optB88-vdW gives Cr2PdTe6 (P-31m) (+1% uniaxial strain along [11-20]) a net magnetic moment of 0.57 μB per atom.
TASK gives Zn$_{3}$CdGa$_{2}$N$_{2}$O$_{4}$ (No. 1) a computed band gap of 1.94 eV.
PBEsol predicts that Au2HfS2Se (C2/m) (remark: doubtful) has a lattice constant a of 18.73 Å.
SCC-DFTB (tight binding) predicts that Ag (Fm-3m) (+1.5% biaxial strain in the (111) plane) has a computed band gap of 0.00 eV. Experiment gives unstrained Ag (Fm-3m) a band gap of 0 eV (a metal, no gap).
r²SCAN predicts that Y4Co2Sn5 (C2/m) (+1% biaxial strain in the (010) plane) has a longest distance from Y to its first shell of neighbours of 3.963 Å and a strain normal to the (010) plane of -0.784 %.
PBEsol+DMFT predicts that La$_{3}$Ru$_{2}$Ge$_{3}$ (No. 12) has a largest lasting moment of a d shell in the paramagnet of 0.047 μB, a largest instantaneous moment of a d shell of 1.474 μB and a mass enhancement of the quasiparticles of 1.056.
HSE06 predicts that EuCa$_{6}$ (No. 148) has a formation energy of 0.02 eV per atom.
HSE12 gives IrGe (No. 216) a volume of 20.4 Å³ per atom. As measured, IrGe (Pnma) has a volume of 15.37 Å³/atom (diffraction).
r²SCAN+rVV10 predicts that Ti$_{6}$Co$_{4}$Si$_{3}$Ge$_{3}$ (No. 38) (on the lattice of Hf6Co4Si3Ge3) has a density of states within about 0.4 eV of the Fermi level of 0.842 states/eV per atom.
PBEsol+DMFT gives Zr$_{2}$CrWTa$_{4}$C$_{8}$ (No. 2) (-1.5% biaxial strain in the (001) plane) a largest lasting moment of a d shell in the paramagnet of 1.387 μB, a largest instantaneous moment of a d shell of 2.309 μB and a mass enhancement of the quasiparticles of 1.958.
SOGGA11 gives Ca$_{6}$SnSiO$_{2}$ (No. 123) (-1.2% biaxial strain in the (110) plane) a volume of 23.0 Å³ per atom.
r²SCAN gives LaTaN2O (P21/c) (remark: doubtful: it includes the strain energy of another functional's geometry) a formation energy of -2.29 eV per atom.
vdW-DF-C09 gives ZrPt$_{6}$Cu (No. 123) (at 16 GPa) a density of states within about 0.2 eV of the Fermi level of 0.803 states/eV per atom.
r²SCAN predicts that Cu$_{3}$PTe$_{4}$ (No. 215) has a reflectance at 589 nm of 39.90 %, a refractive index at 589 nm of 2.742, an extinction coefficient at 589 nm of 2.061, a refractive index at 193 nm of 1.602 and an extinction coefficient at 193 nm of 2.184.
HSE06 gives Al$_{3}$GaP$_{4}$S$_{12}$Se$_{4}$ (No. 1) (-0.5% biaxial strain in the (001) plane) a computed smallest direct gap of 3.218 eV.
r²SCAN predicts that Y$_{2}$MnZrS$_{6}$ (No. 146) (+0.8% biaxial strain in the (10-10) plane) has a computed band gap of 1.70 eV.
PET-OMat-S+D3(BJ) (machine-learned potential) gives InAlTeS$_{2}$ (No. 8) a volume of 25.1 Å³ per atom.
r²SCAN gives Cu6SnMoS8 (F-43m) (at 6 GPa) a hole mass (harmonic mean over directions) of 0.494 m_e.
PBEsol predicts that orthorhombic Cu$_{2}$CdGeS$_{4}$ (+0.8% uniaxial strain along [001]) has a computed smallest direct gap of 0.442 eV. In the lab, unstrained Cu2CdGeS4 (Pmn21) shows a band gap of 2.04 eV (powder, external quantum efficiency edge).
PBEsol gives CuBiS (No. 1) (remark: without LO-TO splitting) a highest zone-center phonon frequency of 326 cm⁻¹.
HSE06 gives delafossite LaCuO2 (R-3m) (+1.6% biaxial strain in the (10-10) plane, other dimensions held) a computed band gap of 3.88 eV.
WC gives Ga$_{4}$Al$_{4}$P$_{5}$As$_{3}$ (No. 25) (remark: doubtful: it includes the strain energy of another functional's geometry) a formation energy of -0.44 eV per atom.
TM gives Ge3SnC4 (Pm) (remark: doubtful: it includes the strain energy of another functional's geometry) a formation energy of 0.81 eV per atom.
r²SCAN predicts that Ba$_{2}$Si$_{3}$O$_{8}$ (No. 12) has a volume of 13.6 Å³ per atom. When Ba2Si3O8 (P21) is measured, the volume is 15.67 Å³/atom (diffraction).